Simulation summary

Measurements on CdZnSe2 (alloy, F-43m) find a band gap of 2.1 eV (experimental value quoted from Adachi's 2009 compilation). At the WC level, CdZnSe2 (P63mc) shows a calculated minimum direct band gap of 0.587 eV.
At the r²SCAN level, LaYHf2O7 (Imma) shows a calculated band gap of 4.37 eV.
At the GGA-PBEsol level, In2AsSb (P-4m2) (+1% biaxial strain in the (001) plane) (remark: doubtful) shows a strain energy E_s of 1.120 meV/atom.
In experiments on unstrained Na3BiO4 (monoclinic, P2/c), the band gap is 2.61 eV (powder). According to GLLB-SC, orthorhombic Na3BiO4 (No. 65) (-2.4% biaxial strain parallel to (001)) has a calculated band gap of 2.85 eV.
According to MACE-MPA-0 (machine-learned potential), tetragonal InGaTe2 (No. 123) (remark: without LO-TO splitting) has a highest-frequency Γ mode without LO–TO splitting of 110 cm-1.
According to HSE06@PBE, La2PbS4 (I-42d) has a calculated minimum direct band gap of 3.599 eV.
In experiments on PbHfO3 (Pbam), the volume is 14.12 Å³/atom (diffraction). At the MACE-MPA-0 (machine-learned potential) level, tetragonal PbHfO3 (No. 99) shows a mean atomic volume of 14.6 Å³/atom.
According to GGA-PBE, tetragonal Pb2HfTiO6 (No. 107) has a directionally averaged hole effective mass (harmonic mean) of 0.509 m_0.
According to GW (G₀W₀@PBE), SnSiO4 (Cmmm) (-0.5% biaxial strain in the (001) plane) has a calculated minimum direct band gap of 4.239 eV.
At the GGA-PBE level, hexagonal W6ZnSiSe6 (No. 174) (external pressure of 3 GPa) shows a mean atomic volume of 18.4 Å³/atom.
In experiments on Gd2CrSbO7 (alloy, Fd-3m), the saturation moment per atom is 1.527 μB (1.8 K, magnetisation isotherm). At the PBE+U level, orthorhombic Gd2CrSbO7 (No. 74) shows a net magnetic moment μ of 1.54 μB/atom.
According to r²SCAN, rhombohedral Ta2NbCo9 (No. 160) has a N(E) within ~0.4 eV of E_F of 0.875 states/eV per atom.
At the r²SCAN level, cubic In3AlP4 (No. 215) (-1.2% biaxial strain parallel to (001)) shows a mean atomic volume of 24.0 Å³/atom.
According to GGA-PBEsol, trigonal Sr2PbMnO6 (No. 164) (remark: not the ground state) has a unit cell dimension a of 5.574 angstrom, a length of lattice vector c of 5.470 angstrom, a volumetric mass density of 6.018 g/cm3 and a mean nearest-neighbour distance of 2.053 angstrom.
According to r²SCAN, orthorhombic Al4AsSb3 (No. 38) has a ΔH_f of -0.32 eV per atom.
Experiment gives Na2TiF6 (hexagonal, P-3m1) a density of 2.78 g/cm³. At the GGA-PBE level, trigonal Na2TiF6 (No. 164) shows a volumetric mass density of 2.880 g/cm3, a mean nearest-neighbour distance of 2.003 angstrom, a unit cell dimension a of 5.524 angstrom, a length of lattice vector c of 4.534 angstrom and an average nearest-neighbor distance at the 12-coordinate Na site of 2.820 angstrom.
According to SevenNet-0 (machine-learned potential), tetragonal Hf2ZrSnO8 (No. 111) (remark: without LO-TO splitting) has a highest-frequency Γ mode without LO–TO splitting of 694 cm-1.
According to r2SCAN+rVV10, trigonal YGaInN3 (No. 156) (same cell size and shape as YScInN3) has an effective mass of electrons of 0.14 m_0.
At the PET-MAD-S 1.6 (machine-learned potential) level, a sheet of MoTe2 (uniaxial ΔL/L_0 = -2% along the in-plane direction orthogonal to a shortest lattice vector) shows a strain energy E_s of 3.507 meV/atom and a uniaxial stress (tension positive) of -1.436 N/m.
According to DFT-LDA, trigonal In2Ga2Se3Te (No. 156) has a mean atomic volume of 27.2 Å³/atom.
At the r²SCAN level, rhombohedral Pb4AlV3O13 (No. 160) shows a max. atomic spin moment m_s of 0.000 μB.
At the r²SCAN level, rhombohedral LaBiFe2O6 (No. 146) (spins antiparallel between neighbouring (0001) planes) shows a max. atomic spin moment m_s of 3.786 μB and an E − E_FM (reference started ferromagnetic) of -308.2 meV per Fe atom.
At the DFT-LDA level, rhombohedral Cs2Ga2Br3F3 (No. 160) shows a volumetric mass density of 4.865 g/cm3, a mean nearest-neighbour distance of 2.428 angstrom, a unit cell dimension a of 7.075 angstrom, a length of lattice vector c of 16.58 angstrom and an average nearest-neighbor distance at the 3-coordinate Ga site of 2.277 angstrom.
At the MACE-MPA-0 (machine-learned potential) level, tetragonal TiCrN2 (No. 123) shows a frequency of the lowest Γ-point optical mode (negative values denote imaginary frequencies) of 91.94 cm-1.
At the GGA-PBEsol level, rhombohedral Mg3Zn2O5 (No. 166) (-3% axial strain along [1-100] at fixed cross-section) shows a mean nearest-neighbour distance of 2.071 angstrom, a minimum distance from O to its nearest neighbors of 2.059 angstrom and a longest O bond length in the first coordination shell of 2.130 angstrom.
According to PET-OMat-S (machine-learned potential), tetragonal CSi9 (No. 82) has an elastic stiffness c44 of 83.37 GPa, a Poisson's ratio ν_H in the Hill approximation of 0.220, a Vickers hardness H_V from an empirical formula of 10.31 GPa, an isotropic aggregate V_P of 8.800 km s⁻¹, a S-wave velocity of the polycrystalline material of 5.270 km s⁻¹ and a θ_D^el of 663.8 K.
According to GFN1-xTB (tight binding), rhombohedral SnSi3 (No. 160) (uniaxial strain ε = +0.5% along [11-20]) (remark: without LO-TO splitting) has a highest-frequency Γ mode without LO–TO splitting of 457 cm-1.
According to GGA-PBE, orthorhombic Dy2Mn3Ni (No. 63) has a ΔH_f of -0.06 eV per atom.
According to GFN1-xTB (tight binding), hexagonal NbW3Se8 (No. 187) (+2% biaxial strain parallel to (0001)) (remark: without LO-TO splitting) has a highest-frequency Γ mode without LO–TO splitting of 300 cm-1.
As measured, SiSe2 (Ibam) has a = 6.003 Å (quoted from Pearson's Handbook, on the paper's own axes) and a density of 3.65 g/cm³. According to PBE+D3(BJ), orthorhombic SiSe2 (No. 72) has a unit cell dimension a of 5.849 angstrom, a lattice constant b of 9.427 angstrom, a length of lattice vector c of 5.840 angstrom, a volumetric mass density of 3.837 g/cm3, a mean nearest-neighbour distance of 2.298 angstrom and a minimum distance from Se to its nearest neighbors of 2.298 angstrom.
According to HSE, monoclinic HfZrS2Se2 (No. 8) (uniaxial strain ε = +2.25% along [001]) has a calculated minimum direct band gap of 1.177 eV.
According to DFT-LDA, cubic V4GaS8 (+2.4% axial strain along [001] at fixed cross-section) (remark: doubtful: the average over energy may be far from the value at the Fermi level itself, and can even change the other way) has a N(E) within ~0.4 eV of E_F of 0.501 states/eV per atom and a degree of spin polarisation around E_F of -15.70 %.